Calculated properties

| Compound | Space group | Theory | C33 [GPa] | C44 [GPa] | Hill-averaged Poisson ratio | Polycrystalline longitudinal sound velocity [km/s] | Polycrystalline transverse sound velocity [km/s] | Elastic Debye temperature θD [K] | experimental value |
|---|---|---|---|---|---|---|---|---|---|
| CdSe | R3m | DFT-r2SCAN | 82.54 | 12.94 | 0.368 | 3.622 | 1.656 | 181.0 | CdSe (P63mc): Poisson's ratio = 0.37, longitudinal speed of sound = 3.86 km/s (single crystal, 300 K, piezoelectrically active mode), transverse speed of sound = 1.622 km/s (polycrystal, 295 K, ultrasonic pulse-echo), Debye temperature = 181 K |